Calculated properties

DD-RSH-CAM run on Ga3AlN4 [P-43m], +1.6% uniaxial strain along [001], other dimensions held finished: theoretical band-gap energy = 3.91 eV; vs experiment: Ga3AlN4 (alloy, P63mc): band gap 3.95 eV (film, 106 nm, 300 K, spectroscopic ellipsometry)
BEEF-vdW run on tetragonal nickel palladium zinc arsenide (NiPdZn2As2) [P-4m2, tetragonal] finished: density of electronic states g(E) within roughly 0.2 eV on either side of the Fermi level = 0.369 states/eV per atom, Hill shear modulus = 24.08 GPa, Hill Young's modulus E_H = 66.63 GPa, C11 = 131.3 GPa, C12 = 67.16 GPa, C13 = 85.08 GPa
DFT (PBEsol) run on tetragonal ordered W0.75Mo0.25 [P4/mmm, tetragonal] finished: C13 = 203.8 GPa, C33 = 535.9 GPa, C44 = 139.4 GPa, Poisson's ratio (Hill) = 0.295, v_L (polycrystal) = 5.465 km s⁻¹, polycrystalline shear wave velocity = 2.947 km s⁻¹
MN15-L run on hexagonal potassium sodium sulfide (KNaS) [P6_3/mmc, hexagonal] finished: harmonic average of the effective mass of holes over crystal directions = 0.912 mₑ
PBE0 run on monoclinic ordered In0.5Ga0.5S [C2/c, monoclinic] finished: theoretical min. direct gap = 1.772 eV
r2SCAN meta-GGA run on orthorhombic ordered Hg0.5Zn0.5Se [Pmc2_1, orthorhombic] finished: enthalpy of formation = -0.53 eV atom⁻¹
PBEsol+D3(BJ) run on wurtzite magnesium telluride, +3% biaxial strain in (0001), no Poisson relaxation finished: theoretical min. direct gap = 2.188 eV; vs experiment: unstrained MgTe (β, wurtzite, P63mc): band gap 3.49 eV (direct)
HSE06 hybrid DFT run on trigonal strontium iron niobium oxide (Sr3FeNb2O9) [P-3m1, trigonal] finished: net magnetic moment μ = 0.27 μ_B/atom
r2SCAN meta-GGA run on orthorhombic Sr2Au intermetallic [Pnnm, orthorhombic], +2.4% equibiaxial strain in (010) finished: unit-cell parameter a = 7.425 Å, lattice parameter b = 7.407 Å, unit cell dimension c = 4.640 Å, ρ_calc = 4.844 g cm⁻³, nearest-neighbor distance averaged over all atoms = 3.139 Å, min. Sr–1NN distance = 3.139 Å
r2SCAN meta-GGA run on rhombohedral Ge3N2 [R-3m, rhombohedral] finished: V/N = 13.1 Å3/atom
MACE-MPA-0+D3(BJ) (machine-learned potential) run on Bi4TeSO12 [C222] finished: ω_max(Γ) of the simulation cell = 980.9 cm⁻¹
r2SCAN meta-GGA run on TiMoZn4 [P4/mmm] finished: c-axis resistivity scaling figure of merit (ρ_0λ) = 39.74 10⁻¹⁶ Ω m²